ZrSeS$_{2}$ in Pm / r2SCAN+rVV10 (remark: doubtful: it includes the strain energy of another functional's geometry) / enthalpy of formation: -1.41 eV/atom
In2AlAs2Sb in Imm2, (100) surface, 8.7 Å film / DFT (r2SCAN) / E$_{surf}$: 0.55 J m⁻²
2H-tungsten(IV) telluride, atomically thin sheet, thickness of 3 layers / optB88-vdW / theoretical electronic band gap: 0.91 eV [measured: WTe2 (1T' monolayer, Pmn21): band gap 0.06 eV (monolayer, film, ARPES)]
Fe3Sn, (0001) film, about 8 Å thick / PW91 / electron work function: 4.57 eV
rammelsbergite (NiAs2) in Pnnm, (100) surface, 9.5 Å film / DFT-PBEsol / theoretical electronic band gap: 0.00 eV [measured: bulk NiAs2 (β, rammelsbergite, marcasite type, Pnnm): band gap 0.05 eV (ceramic, thermal gap, approximate, from data at 400-500 K, resistivity vs temperature)]
TaC (tantalum(IV) carbide), thin (001)-oriented layer, thickness ~9 Å, Nb replacing the outermost Ta atoms / DFT-PBEsol / ⟨d$_{NN}$⟩: 2.131 angstrom / thickness between the outermost atoms: 6.727 angstrom / distance from a substituent to the closest unsubstituted atom of the slab: 2.050 angstrom
AlGa$_{3}$P$_{4}$ in P3m1, neutral phosphorus monovacancy (V$_{\mathrm{P}}$) (site 2 of 4), cell size N$_{atoms}$ = 32 / DFT-PBE (remark: doubtful) / total spin moment per cell: 0.218 Bohr magnetons / maximum site-projected spin moment: 0.028 Bohr magnetons
Cs2SrPbF6 in Fm-3m / DFT (LDA) (remark: doubtful: it includes the strain energy of another functional's geometry) / E$_{mix}$ (ref. CsSrF$_{3}$ and CsPbF$_{3}$, both Pm-3m): 3.511 meV/atom
Li$_{3}$Sb (trilithium antimonide) in Pm-3m, neutral lithium monovacancy (V$_{\mathrm{Li}}$) (site 2 of 2), cell size N$_{atoms}$ = 32 / revTPSS / D(E) averaged from about 0.4 eV below to about 0.4 eV above E$_{F}$: 0.402 states/eV per atom
NbSeTe in P6$_{3}$mc / DFT (LDA) (remark: doubtful: it includes the strain energy of another functional's geometry) / enthalpy of formation: -0.66 eV/atom
β-elemental tin(100) slab, 14.5 Å slab / r2SCAN+SOC (remark: doubtful: it includes the strain energy of another functional's geometry) / E$_{surf}$: 0.48 J m⁻² [measured: Sn (I41/amd): mean surface energy 0.685 J/m² (in Sn vapour, wire stretching)]
Si$_{2}$CGe in P3m1, neutral silicon monovacancy (V$_{\mathrm{Si}}$) (site 1 of 4), supercell size: 32 atoms, reference: pure elements / MACE-MPA-0 (machine-learned potential) / E$_{form}$: 0.06 eV